Calculated properties

orthorhombic La8IrRuZn6 (Cmmm) by DFT-r2SCAN -> volume 25.3 Å³ per atom
L12 TiPd3 (Pm-3m), +1.2% biaxial strain in the (111) plane by optB88-vdW -> volume 15.4 Å³ per atom; vs measured: unstrained TiPd3 (Pm-3m): volume 13.94 Å³/atom (diffraction)
GaAl4BAs6 (P3m1) by GFN1-xTB (tight binding) -> volume 20.6 Å³ per atom
rhombohedral In4NPSb2 (R3m), under biaxial strain of -3% in the (0001) plane by DFT (LDA) -> volume 25.6 Å³ per atom
orthorhombic Cu3FeSe2S2 (Cmm2) by DFT-PBEsol -> volume 19.1 Å³ per atom
C7H9NO2Se (P1), -1.2% uniaxial strain along [001] by r2SCAN+D3(BJ) -> volume 9.7 Å³ per atom
cubic NaAg2AlCl6 (Fm-3m) by DFT-r2SCAN -> volume 23.0 Å³ per atom
tetragonal Sc2TiZnN (P4/mmm), under uniaxial strain of -3% in the [001] direction by DFT (LDA) -> volume 14.7 Å³ per atom
trigonal ordered Ga0.5In0.5N (P-3m1) by r2SCAN+D3(BJ) -> volume 13.0 Å³ per atom
monoclinic elemental nitrogen (C2/c), at 6 GPa by BEEF-vdW -> volume 14.8 Å³ per atom
trigonal HfSn3SSe7 (P3m1) by rVV10 -> volume 26.3 Å³ per atom
YS2 (C2/m) by DFT-PBEsol -> volume 22.1 Å³ per atom
MnGeTe3 (R-3), spins alternating (10-10) planes by rev-vdW-DF2 -> volume 27.2 Å³ per atom
rhombohedral Ta2GaC (R-3m) by SevenNet-0 (machine-learned potential) -> volume 14.6 Å³ per atom
monoclinic Ta2Re4Mo (C2/m) by r2SCAN+SOC -> volume 15.7 Å³ per atom
monoclinic NiTlS (C2/m) by DFT-r2SCAN -> volume 21.1 Å³ per atom
cubic CsKUBr6 (F-43m), under biaxial strain of +1% in the (111) plane by SevenNet-l3i5 (machine-learned potential) -> volume 40.8 Å³ per atom
tetragonal Ta3Co2 (I4/mmm) by r2SCAN+rVV10 -> volume 14.8 Å³ per atom
tetragonal Ag5Au2 (I4/mmm) by MACE-MPA-0 (machine-learned potential) -> volume 18.0 Å³ per atom
monoclinic ordered Sr2Zn0.5Cd0.5O3 (C2/m), at 4 GPa by DFT-PBEsol -> volume 14.8 Å³ per atom
trigonal ordered MoS0.5Se1.25Te0.25 (P3m1) by rev-vdW-DF2 -> volume 20.3 Å³ per atom
monoclinic C8H4N2 (P21/c) by HSE06+D3 -> volume 11.4 Å³ per atom; vs measured: volume 11.77 Å³/atom (293 K, diffraction)
cubic IrSn2 (Fm-3m) by PET-MAD-S 1.6 (machine-learned potential) -> volume 21.6 Å³ per atom; vs measured: volume 21.22 Å³/atom (diffraction)
trigonal GaB2NSb2 (P3m1) by PET-MAD-S 1.6 (machine-learned potential) -> volume 16.2 Å³ per atom